DFT results

We ran PET-OMAD-S+D3(BJ) (machine-learned potential) on InBr (indium bromide) (Cmcm) ((010)-plane biaxial strain: -4.5%) and found that its strain energy is 18.35 meV atom⁻¹ and its avg. in-plane stress (+ = tension) is -2.169 GPa.
When C$_{16}$H$_{10}$O$_{4}$S$_{10}$ (P$\bar{1}$) (under 1 GPa pressure) is calculated with PET-MAD-S 1.6+D3(BJ) (machine-learned potential), the cell volume per atom is 12.2 A^3/atom. Experiment gives C16H10O4S10 (P-1) at ambient pressure a volume of 13.41 Å³/atom (110 K, diffraction).
We ran HSE06 on Cs$_{2}$Ag$_{2}$ZrSe$_{4}$ (cesium silver zirconium selenide) (C222) and found that its calculated direct gap E$_{g}$,dir is 3.233 eV.
When GaZn$_{2}$AgS$_{2}$Se$_{2}$ (Cm) is calculated with SevenNet-0+D3(BJ) (machine-learned potential), the heat of formation is -0.59 eV/atom.
When B2 PdAl (Pm-3m) (-0.8% biaxial strain in the (001) plane) is calculated with EAM (force field), the strain energy is -1.160 meV atom⁻¹ and the avg. in-plane stress (+ = tension) is 1.308 GPa.
We ran HSE12s on Cs$_{3}$SeO$_{4}$F (I4/mcm) and found that its calculated bandgap is 6.56 eV.
When Sc$_{3}$SbIn$_{2}$F$_{14}$ (Imm2) (under 5 GPa pressure) is calculated with HSE06, the calculated bandgap is 4.81 eV.
We ran r2SCAN on Al$_{4}$InP$_{4}$As (Imm2) and found that its modulus of rigidity (Hill average) is 46.03 GPa, its Young's modulus (Voigt–Reuss–Hill average) is 116.7 GPa, its Hill-averaged Poisson ratio is 0.267, its calculated Vickers hardness (empirical relation) is 6.950 GPa and its polycrystalline longitudinal elastic wave velocity v$_{l}$ is 6.731 km s⁻¹.
When Zr3C (P6322) is calculated with MS1, the cell volume per atom is 19.1 A^3/atom.
When SO$_{2}$ (Cc) is calculated with HSE06+D3, the electron effective mass is 3.32 m_0.
We ran BEEF-vdW on KHBr$_{2}$ (R$\bar{3}$m) and found that its directional harmonic mean hole mass ⟨1/m$_{h}$*⟩⁻¹ is 1.587 m_0, its c$_{11}$ is 10.70 GPa, its c$_{12}$ is 7.19 GPa, its c$_{13}$ is 9.54 GPa and its c$_{33}$ is 23.97 GPa.
When Zn$_{3}$Cu$_{2}$PdSc$_{2}$Hf (Amm2) is calculated with r2SCAN, the cell volume per atom is 16.3 A^3/atom.
When Hf3Fe4Ga (R-3m) is calculated with vdW-DF2, the heat of formation is -0.30 eV/atom.
We ran GAM on HgZnCu$_{4}$Ge$_{2}$S$_{2}$Se$_{6}$ (Cm) and found that its cell volume per atom is 23.8 A^3/atom.
When CO$_{2}$ (C2/c) (under 6 GPa pressure) is calculated with EV93, the calculated direct gap E$_{g}$,dir is 7.559 eV.
We ran r2SCAN on In$_{5}$AlP$_{6}$ (indium aluminum phosphide) (Pm) and found that its cell volume per atom is 24.8 A^3/atom.
We ran r²SCAN-L on intermetallic CdGa$_{3}$ (Cmmm) (remark: doubtful: it includes the strain energy of another functional's geometry) and found that its heat of formation is 0.13 eV/atom.
We ran HSE12s on CdPb$_{4}$Se$_{5}$ (cadmium lead selenide) (I4/mmm) and found that its calculated direct gap E$_{g}$,dir is 1.008 eV and its directional harmonic mean hole mass ⟨1/m$_{h}$*⟩⁻¹ is 0.214 m_0.
When intermetallic Zr$_{8}$CoNiGa$_{2}$ (P422) is calculated with MACE-MPA-0 (machine-learned potential), the c$_{44}$ is 40.52 GPa, the Hill-averaged Poisson ratio is 0.353, the polycrystalline longitudinal elastic wave velocity v$_{l}$ is 4.677 km s⁻¹, the isotropic aggregate V$_{S}$ is 2.227 km s⁻¹ and the Debye temperature from elastic wave velocities is 277.1 K.
We ran SevenNet-0 (machine-learned potential) on hexagonal Pd$_{2}$Si and found that its cell volume per atom is 14.6 A^3/atom. In experiments on Pd2Si (P-62m), the volume is 13.94 Å³/atom (diffraction).
When Zr8W (I4/mmm) is calculated with MACE-MPA-0 (machine-learned potential) (remark: without LO-TO splitting), the maximum zone-center phonon frequency (no LO-TO splitting) is 149 cm^-1.
When intermetallic Gd$_{3}$Al (P4mm) is calculated with PBEsol+U (remark: not the ground state), the DOS near E$_{F}$ (about ±0.4 eV) is 0.999 states/eV per atom and the highest spin moment of any atom is 7.082 μ_B.
When Ca$_{2}$ZnWO$_{6}$ (calcium zinc tungsten oxide) (R3) is calculated with PBEsol, the incompressibility is 129 GPa.
We ran HSEsol on intermetallic RhNi$_{3}$ (Pmmn) (remark: doubtful: the cell isn't fully relaxed) and found that its calculated bandgap is 0.00 eV.
When ScSeCl (Pmmn) is calculated with MS1, the directional harmonic mean hole mass ⟨1/m$_{h}$*⟩⁻¹ is 0.589 m_0 and the optical transition energy (median) is 5.468 eV.
When intermetallic Au$_{2}$CuPd$_{7}$Sn$_{2}$ (Cm) is calculated with r2SCAN, the calculated bandgap is 0.00 eV.
We ran HSE06 on Hg$_{3}$Be$_{2}$S$_{5}$ (mercury beryllium sulfide) (R3m) and found that its cell volume per atom is 21.0 A^3/atom.
When intermetallic MnCoNi$_{4}$ (Pmmm) is calculated with SCAN+rVV10 (remark: doubtful: it includes the strain energy of another functional's geometry), the heat of formation is -0.06 eV/atom.
When Cu2HgAl2S5 (Cc) is calculated with r2SCAN (remark: doubtful: it includes the strain energy of another functional's geometry), the heat of formation is -0.77 eV/atom.
We ran MACE-MPA-0 (machine-learned potential) on BaMn$_{2}$Si$_{2}$ (barium manganese silicide) (I4/mmm) (remark: doubtful: it relaxed to a cell whose proportions differ from the given one's by over 8%; without LO-TO splitting) and found that its maximum zone-center phonon frequency (no LO-TO splitting) is 319 cm^-1.
We ran HISS+SOC on Rb$_{2}$TiWN$_{4}$ (rubidium titanium tungsten nitride) (I$\bar{4}$) and found that its electron effective mass is 0.58 m_0.
We ran evGW0@r²SCAN on TaSrNO$_{2}$ (Ima2) ((001)-plane biaxial strain: -3%) and found that its calculated bandgap is 1.92 eV. Experiment gives unstrained TaSrNO2 (alloy, I4/mcm) a band gap of 2.11 eV.